{"compound": "Sc3Sb2Se", "space_group": "Immm, #71", "method": "r2SCAN", "absorption of a small sphere in water (400 to 700 nm) [μm²/μm³]": 13, "absorption of a small sphere in water (700 to 1350 nm) [μm²/μm³]": 7.7}
{"compound": "Cm2Ta2O7Cl2", "space_group": "C2/m, #12", "method": "r2SCAN", "largest spin moment within a sphere [μB]": 6.44}
{"compound": "Tl4NpTe4", "space_group": "C2/m", "method": "r²SCAN+rVV10", "mean electron effective mass [m_e]": 4.10}
{"compound": "NH4CaBr3", "space_group": "P21, #4", "method": "r²SCAN+rVV10", "field gradient Vzz (Ca) [×10²¹ V/m²]": 0.69, "field gradient's asymmetry (Ca)": 0.54, "quadrupole coupling size (Ca) [MHz]": 0.679, "highest NQR line (Ca) [MHz]": 0.141, "field gradient Vzz (N) [×10²¹ V/m²]": -0.22, "field gradient's asymmetry (N)": 0.36}
{"compound": "BaCa2MgRh", "space_group": "P4/mmm", "method": "r2SCAN", "field gradient Vzz (Ba) [×10²¹ V/m²]": 1.35, "field gradient's asymmetry (Ba)": 0.00, "quadrupole coupling size (Ba) [MHz]": 7.72, "highest NQR line (Ba) [MHz]": 3.86, "field gradient Vzz (Ca) [×10²¹ V/m²]": -4.67, "field gradient's asymmetry (Ca)": 0.09}
{"compound": "ScTi4N5", "space_group": "Immm, #71", "method": "r2SCAN", "states at the Fermi level [per eV per atom]": 0.37}
{"compound": "ScPd6Au", "space_group": "P4/mmm, #123", "method": "r2SCAN", "colour CIELAB (L*)": 80, "colour CIELAB (a*)": -5, "colour CIELAB (b*)": -6, "colour CIELAB (C*)": 8}
{"compound": "SnTa2O6", "space_group": "C2/m, #12", "method": "r2SCAN", "mean Bader charge (Sn) [e]": 1.60, "mean Bader charge (Ta) [e]": 2.95, "mean Bader charge (O) [e]": -1.25}
{"compound": "Ni4Cu7Zn", "space_group": "P-1", "method": "r2SCAN", "computed band gap [eV]": 0.0}
{"compound": "FeGeO3", "space_group": "C2/c, #15", "method": "HSE06", "computed least direct gap [eV]": 1.93}
{"compound": "CaYIr", "space_group": "C2/m, #12", "method": "r2SCAN", "unscreened plasma energy of free electrons [eV]": 2.99, "least unscreened plasma energy over polarisations [eV]": 2.71, "lowest plasmon [eV]": 10.84, "sunlight absorbed by an opaque piece [%]": 49, "daylight through a 10 nm film [%]": 31, "width of hyperbolic range [eV]": 0.00}
{"compound": "ZrVAl6", "space_group": "P4/mmm, #123", "method": "r2SCAN", "electrons per atom (filled shells, Zr 4d)": 3.6, "band centre from the Fermi level (filled shells, Zr 4d) [eV]": -2.00, "electrons per atom (filled shells, V 3d)": 4.1, "band centre from the Fermi level (filled shells, V 3d) [eV]": -1.40, "electrons per atom (filled shells, Al 3p)": 2.1, "band centre from the Fermi level (filled shells, Al 3p) [eV]": -3.60}
{"compound": "PrCuO2", "space_group": "R-3m", "expt.": "volume = 17.34 Å³/atom (diffraction)", "method": "r2SCAN", "volume [Å³/atom]": 18}
{"compound": "BaSb", "space_group": "Pbca", "method": "r²SCAN+rVV10", "nearest neighbours (Sb–Sb) [Å]": 2.88, "nearest neighbours (Ba–Sb) [Å]": 3.47}
{"compound": "Ca2AuSb", "space_group": "Amm2, #38", "method": "r²SCAN+rVV10", "reflectance (450 nm) [%]": 41, "reflectance (550 nm) [%]": 45, "reflectance (633 nm) [%]": 40, "reflectance (650 nm) [%]": 41}
{"compound": "MgPd8Zn2", "space_group": "C2/m", "method": "r2SCAN", "mean interband ε2 from 800 to 2500 nm": 45}